Computed values

- hexagonal FeCN2 (P63/mmc), (11-20) face, 6.1 Å thick: PBEsol+DMFT (remark: not the ground state) largest long-lived d-shell local moment in the paramagnetic state 3.617 μ_B, maximum short-time (τ = 0) d-shell moment 3.674 μ_B
- hexagonal Au2In3 intermetallic (P63/mmc): HSE06 hybrid DFT DOS within ~0.2 eV of EF 0.329 states/eV per atom
- ScTeSe4 (C2/m), sheet, 1 layer: rVV10 DOS within ~0.2 eV of EF 0.624 states/eV per atom
- orthorhombic CdHg3SeTe3 (Amm2), neutral Hg antisite on the Se site, cell size N_atoms = 32: HSE06 hybrid DFT theoretical widest DOS gap near the Fermi level EF 0.535 eV, theoretical HOMO-LUMO energy gap ΔEHL 0.535 eV
- cubic LiZrPtGa intermetallic (F-43m), (110) face, 6.7 Å thick: HSE12 (remark: doubtful: it includes the strain energy of another functional's geometry) surface energy γ 1.9 J m⁻²
- orthorhombic SrCaMg2Ag4 intermetallic (Pmm2): PET-OMat-S (machine-learned potential) modulus of rigidity (Hill average) 12.35 GPa, Young's modulus (Voigt–Reuss–Hill average) 32.40 GPa, ω_max(Γ) of the simulation cell 240.3 cm-1, Poisson's ratio (Hill) 0.311, polycrystalline longitudinal sound velocity 2.986 km s⁻¹, transverse acoustic velocity vT in polycrystalline form 1.563 km s⁻¹
- tetragonal PdAuSn4 intermetallic (P4/mmm): r2SCAN meta-GGA DOS within ~0.4 eV of EF 0.402 states/eV per atom
- orthorhombic Sr5Pd2Sn intermetallic (Fmmm), substitutional Bi on the Sn site, on 1 of 4 sublattice sites: r2SCAN+SOC DOS within ~0.4 eV of EF 0.587 states/eV per atom
- tetragonal Fe4RhPd4 intermetallic (I4/mmm), (110) face, 11.2 Å thick: DFT (PBEsol) work function φ 4.7 eV
- trigonal MnNi3Ga2 intermetallic (P-3m1): HSE06 hybrid DFT theoretical VBM–CBM gap 0.0 eV
- orthorhombic Sc3RhGaAl2Sn2 (Amm2), (010) face, 12.0 Å thick: rev-vdW-DF2 DOS within ~0.2 eV of EF 0.501 states/eV per atom
- rhombohedral Ta4Nb3 intermetallic (R-3m), (0001) face, 19.8 Å thick: r2SCAN+SOC surface energy γ 2.9 J m⁻²
- tetragonal rhodium nickel germanide (Rh4Ni3Ge) (I4/mmm): BEEF-vdW DOS within ~0.4 eV of EF 1.343 states/eV per atom, near-EF spin polarization -8.80 %, highest spin moment of any atom 0.512 μ_B
- tetragonal Ti8MoRh23 intermetallic (P4/mmm): MS0 DOS within ~0.4 eV of EF 0.712 states/eV per atom
- cubic Nb4MnFe3 intermetallic (Im-3m): BLYP DOS within ~0.4 eV of EF 0.909 states/eV per atom, near-EF spin polarization 44.49 %, highest spin moment of any atom 1.251 μ_B
- hexagonal Ti2CoAl3 intermetallic (P63/mmc): SOGGA (remark: doubtful: it includes the strain energy of another functional's geometry) ΔEf -0.4 eV per atom
- CsCl-type RuAl: MS2 DOS within ~0.4 eV of EF 0.750 states/eV per atom
- rhombohedral hafnium carbide (Hf6C5) (R-3m), neutral interstitial Hf, cell size N_atoms = 33: DFT (PBEsol) DOS within ~0.4 eV of EF 0.428 states/eV per atom
- orthorhombic FePd2Ni5 intermetallic (Pbam), substitutional Al on the Fe site, on 1 of 4 sublattice sites: r2SCAN meta-GGA DOS within ~0.4 eV of EF 0.887 states/eV per atom, near-EF spin polarization -66.82 %, total spin moment per cell 26.4 μ_B, highest spin moment of any atom 3.244 μ_B
- L10 VPt, (110) face, 5.7 Å thick: r2SCAN+SOC DOS within ~0.2 eV of EF 1.022 states/eV per atom
- CaNiIn4 (Cmcm): DFT (PBEsol) V/N 22 A^3/atom; vs experiment: volume = 22.13 Å³/atom (diffraction)
- monoclinic Al7P4As3 (Cm), neutral As antisite on the Al site (site 2 of 7), cell size N_atoms = 42: HSE12s theoretical widest DOS gap near the Fermi level EF 1.003 eV, theoretical HOMO-LUMO energy gap ΔEHL 0.662 eV
- orthorhombic Ni13Au3 intermetallic (Amm2), substitutional Li on the Au site (next to 2 Au and 10 Ni), on 1 of 6 sublattice sites: DFT-LDA DOS within ~0.4 eV of EF 1.503 states/eV per atom, total spin moment per cell 14.49 μ_B, highest spin moment of any atom 0.634 μ_B
- hexagonal BeZn2STe2 (P63mc), (10-10) face, 10.4 Å thick: r2SCAN meta-GGA surface energy γ 0.2 J m⁻²